Simulation summary

rhombohedral InGaSbBi in R3m, no. 160 / HSE06+D3(BJ)-ATM / calculated electronic band gap 0.00 eV
monoclinic HfZrS4 in P21/m, no. 11, 2D sheet, 2 layers thick / HSE06@PBE / calculated electronic band gap 2.03 eV
orthorhombic Ni2GeSi(010) surface in Pmc21, no. 26, 11.3 Å thick / r2SCAN+rVV10 / calculated electronic band gap 0.00 eV
Hf3CN2 in P6322 / GGA-PBEsol / calculated electronic band gap 0.00 eV
sapphire (alumina), (0001)-oriented surface, 8.7 Å thick / r²SCAN / calculated electronic band gap 5.48 eV; vs measured: bulk Al2O3 (sapphire, R-3c): band gap 9.0 eV
monoclinic WMoS4 in Cm, no. 8, 2D sheet, 1 ML / PBE0@PBE / calculated electronic band gap 3.07 eV; vs measured: WMoS4 (alloy, P63/mmc): band gap 2.2 eV (1 layer, 300 K, scanning tunnelling spectroscopy)
r-BN in R3m, sheet, 4 layers / HSE06@PBE / calculated electronic band gap 5.42 eV; vs measured: BN (R3m): optical gap 6.15 eV (film, 1 layer, 4 K, deep-UV reflectance contrast)
monoclinic InGaSe2 in Cm, no. 8, 2D sheet, 2 layers thick / PBE0@PBE / calculated electronic band gap 2.48 eV
rhombohedral La2BiAlO6 in R-3, no. 148 / B3LYP / calculated electronic band gap 3.46 eV
LaLuO3 in P21/m / GGA-PBEsol / calculated electronic band gap 3.82 eV; vs measured: LaLuO3 (perovskite, Pnma): optical gap 5.6 eV
germanium-I(001) surface, H-terminated 5.8 Å slab / r²SCAN / calculated electronic band gap 2.30 eV
3C-silicon carbide(110) surface, H-terminated 12.4 Å slab / DFT-LDA / calculated electronic band gap 1.76 eV; vs measured: bulk SiC (3C, F-43m): band gap 2.36 eV (approximate)
orthorhombic Ge4Se3Te in Cmc21, no. 36, 2D sheet, 2 layers thick / HSE06@PBE / calculated electronic band gap 0.97 eV
monoclinic MgZnCdO3 in Cm, no. 8 / HSE06@PBE / calculated electronic band gap 2.54 eV
monoclinic SnSiO4(010) surface in P21/c, no. 14, 9.1 Å thick / HSE06@PBE / calculated electronic band gap 3.73 eV
O3-type sodium chromium disulfide / GGA-PBEsol / calculated electronic band gap 0.87 eV
monoclinic PtP2SnSe6 in C2, no. 5, 2D sheet, 1 ML / HSE06@PBE / calculated electronic band gap 1.58 eV
orthorhombic In4GaAs5(010) surface in Imm2, no. 44, 10.8 Å thick / HSE / calculated electronic band gap 1.18 eV; vs measured: In0.8Ga0.2As (alloy, zinc blende, F-43m): band gap 0.55 eV (film, 77 K, photoluminescence)
MgCdZn2O4 in Pm / HSE / calculated electronic band gap 2.42 eV
antiperovskite Ca3PbO in Pm-3m / revPBE+D3(BJ) / calculated electronic band gap 0.00 eV
monteponite (cadmium oxide), (110)-oriented surface, 8.5 Å thick / GGA-PBE / calculated electronic band gap 0.00 eV; vs measured: bulk CdO (Fm-3m): optical gap 2.1 eV (mostly optical values, may exceed electronic gap)
wurtzite beryllium oxide(11-20) surface, 10.8 Å thick / PBE0@PBE / calculated electronic band gap 8.37 eV; vs measured: bulk BeO (P63mc): band gap 10.6 eV
monoclinic HfSnPt2S8 in C2/m, no. 12 / HSE06@PBE / calculated electronic band gap 1.22 eV
Sb2Te3 in Pnma / r2SCAN+rVV10 / calculated electronic band gap 0.62 eV; vs measured: Sb2Te3 (tetradymite, R-3m): band gap 0.3 eV (298 K)
monoclinic LaSc4AlN6 in C2/m, no. 12 / mBJ / calculated electronic band gap 1.37 eV
L12 FePd3(111) surface in Pm-3m, no. 221, 6.6 Å thick / GGA-PBEsol / calculated electronic band gap 0.00 eV; vs measured: bulk FePd3 (Pm-3m): band gap 0 eV (a metal, no gap)
rock-salt scandium monosulfide in Fm-3m, no. 225 / r²SCAN / calculated electronic band gap 0.00 eV; vs measured: band gap 0 eV (metallic, no gap)
orthorhombic Sn2SSe(100) surface in Pmn21, no. 31, 8.2 Å thick / HSE / calculated electronic band gap 1.46 eV
FeAs2 (iron diarsenide), (100) thin film, thickness ≈ 10 Å, P substituted for the outermost As / DFT-LDA / calculated electronic band gap 0.00 eV
KH in Fm-3m / GGA-PBEsol / calculated electronic band gap 3.26 eV
RhCo in R-3m, (10-10) surface, 6.1 Å film / vdW-DF-C09 / calculated electronic band gap 0.00 eV
InGaS3 in R32, (10-10) surface, 3.7 Å film / HSE06@PBE / calculated electronic band gap 2.96 eV; vs measured: bulk InGaS3 (P61): band gap 2.73 eV (imaging spectroscopic ellipsometry)